First-principles data

Task: estimate the HSE06@PBE result for the (10-10) surface of 6H-ZnS [P63mc] (7.6 Å film).
Answer: ionization potential 5.86 eV
In experiments on ZnS (phase not stated), the ionisation energy is 7.5 eV (photothreshold).

Q: What does DFT (PBEsol) give for neutral antisite yttrium on the indium sublattice in Y3InN4 [Pmmm] (supercell of 32 atoms)?
A: The mean outward shift of the defect site's first shell of neighbours is -0.016 Å and the largest shift of a host atom is 0.054 Å.

Q: What does DFT (PBE) give for a (101)-oriented surface of CuO [P42/mmc] (10.3 Å thick)?
A: The work function is 5.45 eV.
Experiment gives CuO (tenorite, C2/c) a work function of 5.3 eV.

Q: What does DFT (PBE) give for a (11-20)-oriented surface of CuPt-ordered GaP0.5As0.5 [R3m] (6.0 Å thick)?
A: The ionization potential is 5.19 eV.

Q: What does DFT (PBEsol) give for a neutral missing magnesium atom in antifluorite Mg2Si (Si-rich case, periodic cell with 24 atoms) (remark: doubtful)?
A: The formation energy is 1.67 eV.

Task: estimate the PBE+D3(BJ) result for orthorhombic As.
Answer: volume 21.6 Å³ per atom
When it is measured, the volume is 22.43 Å³/atom (diffraction).

Q: What does r2SCAN meta-GGA give for Zn substituting for Mg (next to 8 Mg) in CaMg3 [Fm-3m] (1 in 24)?
A: The substitution energy is 0.26 eV.

Task: estimate the r2SCAN meta-GGA result for a neutral N vacancy in ZrNI [R-3m] (24-atom cell, from the pure elements) (remark: doubtful: it includes the strain energy of another functional's geometry).
Answer: formation energy 3.41 eV

Task: estimate the DFT (PBEsol) result for Zr2Ir [I4/mcm].
Answer: density of states within about 0.4 eV of the Fermi level 1.128 states/eV per atom

Task: estimate the DFT (PBEsol) result for an aluminum atom occupying a tin lattice site in zincblende SnC (1 out of 16).
Answer: substitution energy -0.63 eV

Task: estimate the r2SCAN meta-GGA result for a neutral Ga vacancy in Sc3GaN4 [P4/mmm] (32-atom cell, from the pure elements).
Answer: formation energy 5.02 eV

Task: estimate the r²SCAN+rVV10 result for neutral antisite lithium on the lead sublattice (next to 13 Li and 1 Pb) in Li7Pb2 [Cmmm] (Pb-rich case, periodic cell with 36 atoms) (remark: doubtful: it includes the strain energy of another functional's geometry).
Answer: formation energy 1.76 eV

Task: estimate the DFT (PBEsol) result for a titanium atom occupying a gallium lattice site (site 1 of 4) in InGa4AlP6 [P3m1] (1 out of 12).
Answer: computed widest gap near the Fermi level 0.469 eV and computed gap between filled and empty levels 0.000 eV

Q: What does optB88-vdW give for a two-dimensional (2D) nanosheet of BiSbSe3 [Cm] (2-layer stack)?
A: The computed band gap is 0.46 eV.

Task: estimate the DFT (PBEsol) result for VW2SiGe5 [Cm].
Answer: volume 14.4 Å³ per atom

Task: estimate the PW91 result for a (11-20)-oriented surface of LaYO3 [P3m1] (7.6 Å thick) (remark: doubtful: it includes the strain energy of another functional's geometry).
Answer: surface energy 1.15 J/m²

Q: What does DFT (PBE) give for a zirconium atom occupying a scandium lattice site in YScTa2O8 [P2] (1 out of 4)?
A: The net spin moment of the cell is 0.999 μB and the largest spin moment on one atom is 0.098 μB.

Task: estimate the DFT (PBE) result for a (100)-oriented surface of Pb4SnS4Se [I4mm] (4.3 Å thick).
Answer: electron affinity 3.19 eV

Q: What does DFT (PBE) give for ZnSnO3 [C2/m]?
A: The computed band gap is 0.68 eV.
Measurements on ZnSnO3 (phase not stated) find a band gap of 3.5 eV (1e+20 carriers per cm³).

Task: estimate the DFT (PBEsol) result for the (110) surface of TiVSi4 [F222] (8.1 Å film).
Answer: density of states within about 0.2 eV of the Fermi level 0.668 states/eV per atom

Q: What does DFT (PBEsol) give for neutral antisite magnesium on the zinc sublattice in ordered Mg0.75Zn0.25O [Pm-3m] (supercell of 32 atoms)?
A: The mean outward shift of the defect site's first shell of neighbours is -0.025 Å and the largest shift of a host atom is 0.025 Å.

Q: What does DFT (PBEsol) give for a two-dimensional (2D) nanosheet of WMoTeSe3?
A: The energy of mixing from WMoTe4 and WMoSe4 as such sheets is -20.62 meV/atom.

Task: estimate the PW91 result for a neutral hydrogen interstitial in HfSiO4 [Cmmm] (supercell of 24 atoms).
Answer: computed widest gap near the Fermi level 2.162 eV and computed gap between filled and empty levels 0.000 eV
Experiment gives undoped HfSiO4 (amorphous) a band gap of 6.0 eV.

Q: What does PET-OMAD-S (machine-learned potential) give for a (11-20)-oriented surface of AuCuSn2 [P312] (3.7 Å thick)?
A: The surface energy is 0.66 J/m².

Q: What does DFT (PBE) give for a neutral missing titanium atom (site 1 of 2) in LiSbTi2S6 [R3] (supercell of 30 atoms) (remark: doubtful: the moment doesn't fit the electron count, so bands are partly filled on this k-mesh)?
A: The net spin moment of the cell is 0.918 μB and the largest spin moment on one atom is 0.107 μB.

Q: What does DFT (PBEsol) give for neutral antisite platinum on the titanium sublattice in ZrTiPt2Sn2 [R3m] (24-site supercell, all Δμ = 0 relative to the elemental phases) (remark: doubtful: it includes the strain energy of another functional's geometry)?
A: The formation energy is 3.47 eV.

Task: estimate the DFT (PBEsol) result for Fe3NiB2 [Fmm2].
Answer: spin polarisation near the Fermi level -15.53 % and largest spin moment on one atom 2.006 μB

Task: estimate the DFT (PBEsol) result for a germanium atom occupying a silicon lattice site (next to 2 Mo, 4 Pt and 2 Si) in MoPt2Si3 [Pmc21] (1 out of 12).
Answer: lattice constant a 3.486 Å, lattice constant b 9.181 Å, lattice constant c 5.490 Å, mean distance from the doped site to its 8 nearest neighbours 2.610 Å and change in volume per atom 0.717 %

Q: What does DFT (PBE) give for c-Na3SbS4 (remark: doubtful: the cell is unstable against strain in DFT)?
A: The bulk modulus is 22 GPa.

Task: estimate the DFT (PBEsol) result for the (010) surface of Nb2Se3 [P21/m] (3.4 Å film).
Answer: work function 4.70 eV

Q: What does HSE06 hybrid DFT give for a (010)-oriented surface of TiRuO4 [Cmmm] (13.2 Å thick)?
A: The net magnetic moment is 0.33 μB per atom.

Q: What does DFT (PBE) give for a (11-20)-oriented surface of Co2PBr [P-6m2] (4.9 Å thick)?
A: The density of states within about 0.2 eV of the Fermi level is 1.076 states/eV per atom.